r²SCAN run on Mo2V4W5 (space group C2/m, monoclinic) finished: total DOS at the Fermi energy calculated with SOC = 0.51 per eV per atom
r2SCAN shifted to the HSE06 gap run on spinel Ga2O4Zn (space group Fd-3m, cubic) finished: refractive index n (λ → ∞) = 1.88, optical permittivity ε_opt = 3.53, n(589 nm) = 1.91, Abbe number = 44, direct optical absorption onset E_onset at 1 μm⁻¹ = 4.61 eV, theoretical E_onset − Eg = 0.21 eV; vs lab value: refractive index 2.074 (spinel, single crystal, at 300 nm, ellipsometry), electronic permittivity 3.78 (single crystal, infrared ellipsometry)
r2SCAN+rVV10 run on Rb3Tl2Cl3F2 (space group I4/mmm) finished: energy offset between the first and second valence bands = 0.00 eV
r²SCAN run on F5InZn (space group C2/c, monoclinic) finished: n-type DOS effective mass = 0.47 m₀, effective density of states at the conduction band edge at 300 K = 8e+18 cm^-3, energy offset of the second conduction band from the first = 3.18 eV, hole eff. mass = 2.8 m₀, hole DOS mass mdh = 4.8 m₀, effective valence band density of states (300 K) = 2.7e+20 cm^-3